We ran r2SCANh on Ag<sub>3</sub>SbS<sub>4</sub> in Pmn2<sub>1</sub> and found that its calculated E<sub>g</sub>^dir is 1.21 eV, its density ρ is 4.91 g cm⁻³ and its energy above the convex hull of competing phases is 0 meV/atom. We ran HSE on Bi<sub>2</sub>SeS<sub>2</sub> in Pnma and found that its calculated E<sub>g</sub>^dir is 1.95 eV, its calculated fundamental gap including spin–orbit effects is 1.36 eV, its density ρ is 6.65 g cm⁻³ and its energy above the convex hull of competing phases is 6 meV/atom. When SrAl<sub>2</sub>O<sub>4</sub> in R-3m is calculated with HSE, the calculated E<sub>g</sub>^dir is 3.78 eV and the calculated fundamental gap including spin–orbit effects is 3.78 eV. In experiments on SrAl2O4 (P21), the band gap is 6.5 eV. When Sr<sub>3</sub>WO<sub>6</sub> in P2<sub>1</sub>/c is calculated with HSE, the calculated E<sub>g</sub>^dir is 4.79 eV, the calculated fundamental gap including spin–orbit effects is 4.56 eV, the density ρ is 6.13 g cm⁻³ and the energy above the convex hull of competing phases is -27 meV/atom.